Calculated properties

[r2SCAN+D3(BJ)+SOC] C20H16Br2 in #2: volume = 10 Å³ per atom [lab value: volume 10.60 Å³/atom (133 K, diffraction)]
[HSE] FeSeO in #14, (100) plane strained biaxially by +2.4%: lattice constant a = 5.296 Å, lattice constant b = 5.363 Å, lattice constant c = 5.478 Å, density = 6.635 g/cm³, mean distance to the nearest neighbour = 1.910 Å, shortest distance from Se to its first shell of neighbours = 1.851 Å
[PET-OMat-S (machine-learned potential)] Al7Mn2 in C2/m: volume = 14 Å³ per atom
[r2SCAN+D3(BJ)-ATM] MoW3Te8 in P-1 (remark: doubtful: it includes the strain energy of another functional's geometry): energy relative to the Pm order = -0.185 meV/atom
[PBEsol+D3] ordered Ba0.25Sr0.25Ca0.5Se2 in #89: hole mass (harmonic mean over directions) = 0.408 m_e
[N12] ordered GaSc0.5Al1.5N2P in #8, +2% biaxial (001) strain at constant perpendicular cell length: energy relative to the unstrained cell = 9.065 meV/atom, mean in-plane stress, positive in tension = 5.146 GPa
[GW (G0W0 from HSE06)] silver sesquioxide in #43, (100) plane strained biaxially by +1%: calculated band gap = 1.9 eV
[rev-vdW-DF2] Mg2Al2Te5 in P-3m1: hole mass (harmonic mean over directions) = 0.763 m_e
[GGA-PBEsol] Au6In2Bi in C2/m: volume = 20 Å³ per atom
[SCAN+rVV10] HfSSe in #186: mean electron effective mass = 0.56 electron masses
[GGA-PBEsol] Ru3CoCu6Al2 in #8: lattice constant a = 13.35 Å, lattice constant b = 3.967 Å, lattice constant c = 6.250 Å, density = 9.021 g/cm³, mean distance to the nearest neighbour = 2.469 Å, β of the conventional cell = 117.5 °
[r²SCAN] tetragonal calcium titanium trioxide (remark: doubtful): hole mass (harmonic mean over directions) = 1.914 m_e